First-principles data

In experiments on EuB6 (Pm-3m), the C11 is 415 GPa (single crystal, 200 K, ultrasonic) and the C12 is 42 GPa (single crystal, 200 K, ultrasonic). When EuB6 (Pm-3m) is calculated with r²SCANh, the G (polycrystalline average) is 118 GPa, the E (polycrystalline average) is 284 GPa, the effective isotropic Poisson ratio is 0.198, the elastic modulus C11 is 454 GPa, the elastic modulus C12 is 8.6 GPa and the elastic modulus C13 is 8.6 GPa.
In the lab, SiSe2 (Ibam) shows a formation enthalpy of -180 kJ/mol (298 K, thermochemical tables). When orthorhombic SiSe2 (Ibam) is calculated with DFT (r2SCAN), the E_f is -0.52 eV atom⁻¹.
In experiments on MgSiO3 (R-3), the formation enthalpy is -1490 kJ/mol (ilmenite, 298 K). We ran optB88-vdW on akimotoite (MgSiO₃) and found that its E_f is -2.95 eV atom⁻¹.
We ran CAM-B3LYP on Rb₂CuVS₄ (Fddd, orthorhombic) (on the r2SCAN+rVV10 structure) and found that its calculated band gap Eg is 5.14 eV.
In the lab, FeSiO3 (Pbca) shows a = 5.236 Å (293 K, powder X-ray diffraction, on the paper's own axes). When orthoferrosilite (FeSiO₃) is calculated with hybrid DFT (HSE06), the lattice parameter along the a axis is 5.296 Å, the b lattice parameter is 18.443 Å and the c lattice constant is 9.152 Å.
We ran optB86b-vdW on hedenbergite (CaFeSi₂O₆) and found that its magnetic moment per atom is 0.40 μB per atom.
In experiments on RbF (Fm-3m), the static permittivity is 6.5 (NaCl structure, 300 K, 500 Hz to 20 MHz). We ran PBE+D3 on rock-salt RbF (Fm3̄m, cubic) and found that its ε(0) is 6.8.
Experiment gives BiOBr (P4/nmm) a band gap of 2.83 eV (powder, diffuse reflectance). When matlockite-type BiOBr is calculated with r²SCANh, the calculated band gap Eg is 3.22 eV.
As measured, Nb3Al (Pm-3n) has a Debye temperature of 283 K (calorimetric, low-temperature specific heat). When A15 Nb3Al (Pm-3n) is calculated with DFT (r2SCAN), the TD is 261 K.
Experimentally, SrClF (P4/nmm) has a bulk modulus of 53.7 GPa. We ran BLYP on matlockite-type SrClF (P4/nmm) and found that its incompressibility is 43 GPa.
In the lab, Cu3NbS4 (P-43m) shows a = 5.5 Å (294 K, diffraction). We ran revTPSS on sulvanite Cu₃NbS₄ and found that its lattice parameter along the a axis is 5.456 Å.
Experimentally, CdS (P63mc) has a band gap of 2.42 eV (wurtzite, at Γ). We ran LAK on hexagonal CdS (on the r2SCAN+rVV10 structure) and found that its calculated band gap Eg is 2.01 eV.
We ran optB86b-vdW on monoclinic Ba₂TiO₄ and found that its lattice parameter along the a axis is 6.116 Å, its b lattice parameter is 7.662 Å, its c lattice constant is 11.825 Å and its lattice angle β is 117.47 deg.
Experimentally, EuRu4Sb12 (Im-3) has a = 9.282 Å (filled skutterudite). When filled skutterudite EuRu₄Sb₁₂ is calculated with HSEsol, the lattice parameter along the a axis is 9.211 Å.
As measured, FeO (Fm-3m) has a cohesive energy of 933 kJ/mol (internal energy at 298 K, from thermochemical data). When FeO (Fm-3m) is calculated with r²SCAN+rVV10, the cohesive energy is 5.19 eV atom⁻¹.
We ran CAM-B3LYP on Li₂PbGeS₄ (I4̄2m, tetragonal) (on the r2SCAN structure) and found that its calculated minimum vertical gap between the valence and conduction bands is 5.68 eV.
Measurements on AgGaTe2 (I-42d) find a band gap of 1.15 eV. When chalcopyrite AgGaTe₂ is calculated with BLYP, the calculated band gap Eg is 0.00 eV.
In experiments on SrCd2Sb2 (P-3m1), a = 4.709, c = 7.822 Å (diffraction). We ran r²SCAN+rVV10 on SrCd₂Sb₂ (P3̄m1, trigonal) and found that its lattice parameter along the a axis is 4.723 Å and its c lattice constant is 7.816 Å.
When Pb₃Bi(PO₄)₃ (Cc, monoclinic) is calculated with revPBE+D3 (remark: it relaxed far from the starting structure), the lattice parameter along the a axis is 10.427 Å, the b lattice parameter is 14.706 Å, the c lattice constant is 9.023 Å and the lattice angle β is 125.10 deg.
Experimentally, AuSn4 (Aea2) has a formation enthalpy of -39.5 kJ/mol (by solution calorimetry). We ran DFT (r2SCAN) on η-AuSn₄ (Ccce, orthorhombic) and found that its E_f is 0.03 eV atom⁻¹.
In experiments on CsBr (Pm-3m), the longitudinal speed of sound is 2.478 km/s (CsCl type, single crystal, 298 K, Hill average of single-crystal constants, ultrasonic pulse), the transverse speed of sound is 1.408 km/s (CsCl type, single crystal, 298 K, Hill average of single-crystal constants, ultrasonic pulse) and the Debye temperature is 145 K (single crystal). We ran r²SCAN+D4 on CsCl-type CsBr and found that its compressional wave velocity vp is 2.57 km s⁻¹, its shear-wave speed is 1.49 km s⁻¹ and its TD is 144 K.
We ran PBE0 on Tm₂S₃ (Ia3̄, cubic) (remark: 4f levels left out) and found that its calculated minimum vertical gap between the valence and conduction bands is 3.90 eV.
We ran vdW-DF3-opt2 on TiMn2 (P63/mmc) and found that its μ_spin(Ti) is 0.00 μB and its μ_spin(Mn) is 0.00 μB.
When Ag₂Mo₂O₇ (P1̄, triclinic) is calculated with BLYP (remark: it relaxed far from the starting structure), the high-frequency dielectric constant is 5.01.